{"formula": "wurtzite HgTe", "measured": "HgTe (F-43m): shear modulus = 14.7 GPa, Young's modulus = 39.4 GPa (290 K, Hill average from single-crystal stiffnesses)", "xc": "PBEsol+D3(BJ)", "polycrystalline shear modulus in the Voigt-Reuss-Hill approximation [GPa]": 10.63, "polycrystalline Young's modulus (Hill) [GPa]": 29.84, "C11 [GPa]": 66.92, "C33 [GPa]": 79.86, "C44 [GPa]": 9.12, "shear sound speed (polycrystalline) [km/s]": 1.148}
{"formula": "tetragonal SnCd2S3", "sg": "I4/mmm", "xc": "PET-OMAD-S (machine-learned potential)", "bulk modulus [GPa]": 71}
{"formula": "Co6ZrSiGe5", "sg": "P6mm", "case": "-3% biaxial strain in the (0001) plane", "xc": "LAK", "V/N [Å^3/atom]": 12.6}
{"formula": "orthorhombic GeSi2C2Sn", "sg": "Imm2", "case": "uniaxial strain ∥ [010]: +0.5%", "xc": "MACE-MPA-0 (machine-learned potential)", "elastic strain energy [meV per atom]": 0.132, "uniaxial stress (+ tensile, − compressive) [GPa]": 0.555}
{"formula": "monoclinic Hf2Br3Cl3", "sg": "Cm", "case": "(001)-plane biaxial strain: -1%", "xc": "PBE+D3(BJ)", "V/N [Å^3/atom]": 25.8}
{"formula": "orthorhombic KLiTa2O6", "sg": "Pmm2", "case": "uniaxial [010] strain of +1.6%, laterally clamped", "xc": "PBE", "effective mass of electrons [m0]": 0.49}
{"formula": "trigonal MgZn2SeTe2", "sg": "P3m1", "xc": "GW (G₀W₀@PBE)", "calculated band-gap energy [eV]": 1.32}
{"formula": "orthorhombic TiSiO4", "sg": "Cmmm", "case": "uniaxial [001] strain of +4.5%, laterally clamped", "xc": "PBEsol", "remark": "doubtful", "one-third of the trace of the high-frequency dielectric tensor": 5.853}
{"formula": "trigonal NiAs2Se6", "sg": "P-31m", "xc": "PBE", "average DOS within approximately ±0.2 eV of the Fermi level [states/eV per atom]": 0.798}
{"formula": "orthorhombic CuSn2ZnO4", "sg": "Imm2", "case": "P = 3 GPa", "xc": "LDA", "net spin moment [μB per atom]": 0.00}
{"formula": "Na3AlSiSe", "sg": "Ima2", "xc": "SevenNet-0+D3(BJ) (machine-learned potential)", "polycrystalline shear modulus in the Voigt-Reuss-Hill approximation [GPa]": 9.72, "polycrystalline Young's modulus (Hill) [GPa]": 26.14, "Poisson's ratio (Hill)": 0.344, "longitudinal sound velocity v_l (polycrystalline) [km/s]": 4.182, "shear sound speed (polycrystalline) [km/s]": 2.038, "Debye characteristic temperature from elastic data [K]": 236.3}
{"formula": "orthorhombic Zn3STe2", "sg": "C222", "case": "(001)-plane biaxial strain: -2.4%", "xc": "MACE-MPA-0 (machine-learned potential)", "elastic strain energy [meV per atom]": 5.701, "avg. in-plane stress (+ = tension) [GPa]": -1.455}
{"formula": "tetragonal Na3AuCl4", "sg": "I4/mmm", "xc": "PET-OMat-S (machine-learned potential)", "polycrystalline shear modulus in the Voigt-Reuss-Hill approximation [GPa]": 10.02, "polycrystalline Young's modulus (Hill) [GPa]": 26.99, "C11 [GPa]": 48.00, "C12 [GPa]": 21.41, "C13 [GPa]": 23.86, "C33 [GPa]": 34.09}
{"formula": "monoclinic PtPd2NiSi4", "sg": "Pm", "xc": "PBE", "enthalpy of formation [eV per atom]": -0.55}
{"formula": "TaNbP2", "sg": "Pc", "case": "+2% biaxial strain in the (001) plane", "xc": "PBEsol", "d_max from Ta to its first coordination shell [Å]": 2.553, "out-of-plane strain normal to (001) [%]": -1.826}
{"formula": "rhombohedral PdCo3", "sg": "R-3m", "xc": "PBE", "net spin moment [μB per atom]": 1.35}